First-principles data

We ran HSE on NaSr7Ag8As8O32 [Cm] and found that its density is 5.14 g/cm³ and its energy above competing phases is 30 meV/atom.
We ran r2SCAN+rVV10 on the (013) surface of ZrTiPd [Amm2] and found that its surface energy is 2.03 J/m2.
We ran r²SCAN on the (112) face of CdAsP [I212121] and found that its surface energy is 0.56 J/m2.
When AlBa3O5 [Pnma] is calculated with HSE, the calculated band gap is 1.79 eV.
When Ga2NiSe4 [P-3m1] is calculated with r2SCAN+rVV10, the density is 5.42 g/cm³, the energy above competing phases is -12 meV/atom and the cohesive energy is 3.72 eV/atom.
We ran r²SCAN on Ag2GeSe2S [Cmc21] and found that its density is 5.42 g/cm³, its energy above competing phases is 23 meV/atom and its cohesive energy is 3.19 eV/atom.
When a neutral Ni vacancy in Mn3Ni2O8 [R-3m] (Ni-rich regime) is calculated with r2SCAN+U, the defect formation energy is 4.63 eV.
We ran r²SCAN on interstitial F in InGaO2 [R-3m] and found that its change of the cell's net moment with one F atom added is 0.00 μB.
Experimentally, CuTlS2 (I-42d) has a formation enthalpy of -98.61 kJ/mol, or -0.2555 eV/atom (298 K, EMF with liquid electrolyte). When chalcopyrite CuTlS2 is calculated with r2SCAN+rVV10, the energy of formation is -0.32 eV/atom.
When Co2CrTi3 [Cmmm] (spin-unpolarized) is calculated with r2SCAN+rVV10, the volume is 12.9 Å³/atom.
When CaHf3N4 [R-3m] is calculated with r²SCAN, the energy of formation is -1.86 eV/atom.
When orthorhombic zinc silicon nitride [Pna21] is calculated with TASK, the calculated excess of the least direct gap over the band gap in TASK is 0.27 eV.
We ran r²SCAN on CuPdHf [I4mm] and found that its energy of formation is -0.54 eV/atom.
When MnNiSi [Pnma] is calculated with r2SCAN+rVV10, the calculated band gap is 0.00 eV.
When Ni4YP2 [P42/mnm] is calculated with r²SCAN, the density is 7.19 g/cm³, the energy above competing phases is 9 meV/atom, the cohesive energy is 5.07 eV/atom and the states at Fermi level is 0.72 per eV per atom.
When Al3Zr4Ge [Pmm2] is calculated with r²SCAN, the volume is 19.7 Å³/atom.
When Mg in an interstitial position in Fe2RbP2 [I4/mmm] is calculated with r²SCAN (remark: may include the filling of a band), the binding energy of one added Mg atom is -1.37 eV and the voltage for one added Mg atom is -0.69 V.
When the (211) surface of Mo3Al2C [P4132] is calculated with LDA, the work function is 4.35 eV.
When Cd15Sc [P4/mmm] is calculated with r²SCAN, the energy of formation is -0.03 eV/atom.
We ran r²SCAN on CdAg2GeTe4 [I-4] and found that its volume is 32.3 Å³/atom.
When Ga3Au2Mg3 [Cmcm] is calculated with r²SCAN, the density is 7.52 g/cm³, the energy above competing phases is 25 meV/atom, the cohesive energy is 2.91 eV/atom and the states at Fermi level is 0.30 per eV per atom.
In experiments on Fe2P2O7 (P-1), the volume is 11.12 Å³/atom (diffraction). When iron(II) pyrophosphate [P-1] is calculated with HSE, the volume is 11.5 Å³/atom.
We ran r2SCAN+rVV10 on InCd3SbTe3 [R3m] and found that its net moment is 0.00 μB/atom.
When ZnSc2N [P63/mmc] is calculated with r2SCAN+rVV10, the net moment is 0.00 μB/atom.
We ran r²SCAN on Al4Pd6Sr [P-6m2] and found that its shear modulus is 50 GPa and its Young's modulus is 134 GPa.
When Zn5Pd2 [C2/c] is calculated with r²SCAN, the volume is 14.0 Å³/atom.
We ran HSE on ScZn2SbO6 [R3] and found that its calculated least direct gap is 4.31 eV.
We ran r²SCAN on Ta3MnPt12 [Im-3m] and found that its energy of formation is -0.69 eV/atom.
When the (001) face of PbGd4Sb2 [I-42d] is calculated with r2SCAN+rVV10, the surface energy is 1.16 J/m2.
When VNbO5 [Pnma] is calculated with r²SCAN, the bulk modulus is 115 GPa.
Experiment gives Tm2PbSe4 (Pnma) a density of 7.594 g/cm³ (orthorhombic, calculated from X-ray cell). We ran r2SCAN+rVV10 on Tm2PbSe4 [Pnma] and found that its density is 7.66 g/cm³ and its energy above competing phases is 8 meV/atom.
When GaAlSb2 [P-4m2] is calculated with evGW0 from r2SCAN, the least direct gap by evGW0 is 1.50 eV.